CeRh2Si (Cmcm): theory against experiment

Volume: calculated: r2SCAN meta-GGA 18.24 Å³/atom; DFT (PBE) 18.35 Å³/atom | experiment: 18.22 Å³/atom (diffraction)